Computed values

B2 AlNi
functional: AM05
bulk elastic modulus: 176 GPa
experiment: bulk modulus = 166 GPa

InBP2 (R3m, no. 160)
functional: DFT-LDA
remark: without LO-TO splitting
maximum zone-center phonon frequency (no LO-TO splitting): 731 1/cm

Sc3GaAlN5 (Cm)
functional: PET-OMAD-S (machine-learned potential)
formation energy per atom: -1.5 eV atom⁻¹

Al2InNAs2 (I-4m2, no. 119)
functional: PET-OMat-S (machine-learned potential)
remark: without LO-TO splitting
maximum zone-center phonon frequency (no LO-TO splitting): 434 1/cm

wurtzite MgTe
functional: DFT (PBE)
mass density: 3.659 g/cm3
average nearest-neighbor distance: 2.817 Å
lattice parameter along the a axis: 4.607 Å
c-axis length: 7.499 Å
average of the 4 shortest interatomic distances from the Te site: 2.818 Å
experiment: density = 3.86 g/cm³ (hexagonal), a = 4.54, c = 7.395 Å

ZrHfSi2O8 (Pmm2, no. 25)
functional: DFT-LDA
remark: doubtful: it includes the strain energy of another functional's geometry
formation energy per atom: -3.1 eV atom⁻¹

BiSbSe3, sheet, +2.25% biaxial strain in its plane
functional: DFT (PBEsol)
m_e*: 0.10 m_0

AlCuAu2 (I-4m2, no. 119)
functional: DFT (PBE)
volume per atom: 16 Å3/atom

NbC (F-43m, no. 216)
functional: DFT (PBE)
density of states within about 0.2 eV of the Fermi energy: 0.488 states/eV per atom
Fermi-surface average of v_F: 5.417 10⁵ m/s

Ni3PdFe2Mn2 (Pmmm, no. 47), under uniaxial strain of +1.5% in the [010] direction
functional: AM05
magnetic moment: 1.8 μ_B/atom

NbWC2 (R-3m, no. 166)
functional: DFT (PBE)
mass density: 11.47 g/cm3
average nearest-neighbor distance: 2.199 Å
lattice parameter along the a axis: 3.134 Å
c-axis length: 30.71 Å
average of the 6 shortest interatomic distances from the W site: 2.193 Å

ordered WS1.25Se0.75 (Pm, no. 6), 45% unlike-species pairs, Pm ordering
functional: GFN1-xTB (tight binding)
volume per atom: 18 Å3/atom

Ca6GaN5 (P63/mcm), on the lattice of Sr6GaN5
functional: DFT (PBE)
bulk elastic modulus: 26 GPa

MgZn3S4 (P3m1)
functional: r²SCAN+D3(BJ)-ATM
remark: without LO-TO splitting
maximum zone-center phonon frequency (no LO-TO splitting): 399 1/cm

YLaO3 (P3m1, no. 156), (0001) in-plane biaxial strain of -1.2%
functional: PET-OMat-S (machine-learned potential)
elastic strain energy: 3.403 meV/atom
mean in-plane stress (negative in compression): -3.042 GPa

GeSi3O8 (Cmmm)
functional: DFT (PBEsol)
theoretical direct band gap: 3.438 eV